DFT results

wurtzite MgO in P6_3mc, +1.5% (11-20) biaxial strain by MACE-MPA-0 (machine-learned potential) → strain energy 3.033 meV atom⁻¹, half-trace of the in-plane stress tensor (compression negative) 2.702 GPa
W2SSe3 in P3m1 by PBE0 → computed E_g 2.0 eV
NiAgCu2 in P2 by EAM (force field) → min. optical phonon freq. at Γ (imag. as negative) 22.18 1/cm
CdZnSn2O6 in R3, -0.75% biaxial strain in the (10-10) plane by PBE0@PBE → computed E_g 3.8 eV
Hf3V5N8 in Pmm2 by DFT (PBEsol) → average volume per atom 10 Å^3/atom
Cd5Se3Te2 in Imm2 by DFT (PBE) → average volume per atom 32 Å^3/atom
CoNi3Si4 in Pm by DFT (PBE) → cell parameter a 5.222 Å, unit-cell parameter b 3.235 Å, c-axis length 5.729 Å, density ρ 5.960 g/cm³, mean nearest-neighbour (NN) spacing 2.280 Å, β angle of the conventional unit cell 90.14 degrees
TlSe in Pm-3m by LDA (VWN) (remark: doubtful: it includes the strain energy of another functional's geometry) → total energy with respect to the I4/mcm structure 136.9 meV atom⁻¹
Ti2VCN2 in P-3m1 by PET-OMat-S (machine-learned potential) → G_H 178.9 GPa, polycrystalline Young's modulus (Hill) 439.9 GPa, single-crystal elastic constant C11 504.3 GPa, single-crystal elastic constant C12 149.3 GPa, single-crystal elastic constant C13 162.6 GPa, single-crystal elastic constant C33 483.9 GPa
FeCo3 in Pm-3m by DFT (PBE) → average volume per atom 11 Å^3/atom
PdNiGe2 in Pmn2_1, +2.25% (001) biaxial strain, out-of-plane dimension fixed by r2SCAN meta-GGA → average DOS within approximately ±0.2 eV of the Fermi level 0.312 states/eV per atom, strain energy 13.72 meV atom⁻¹, half-trace of the in-plane stress tensor (compression negative) 6.411 GPa
SnGe2Si3N8 in Pm by DFT (PBE) (remark: without LO-TO splitting) → highest Γ-point phonon frequency 1011 1/cm
Ru4Ir in Cm, -3% axial strain in the [010] direction by MACE-MPA-0 (machine-learned potential) → strain energy 26.05 meV atom⁻¹, σ_uniaxial (tensile > 0) -20.23 GPa
SrMnCO2 in Pmmm, +1% axial strain in the [100] direction by DFT (PBEsol) → distance from oxygen to the furthest atom in its first coordination sphere 1.972 Å, average transverse strain -0.206 %
beta-Ga2O3 in C2/m, +2% biaxial strain in the (100) plane by DFT (PBEsol) → average volume per atom 11 Å^3/atom [expt.: unstrained Ga2O3 (C2/m): volume 10.44 Å³/atom (273 K, diffraction)]
wurtzite MgTe, +1.5% (10-10) biaxial strain by HSE06 hybrid DFT → computed E_g 3.1 eV [expt.: unstrained MgTe (β, wurtzite, P63mc): band gap 3.49 eV (direct)]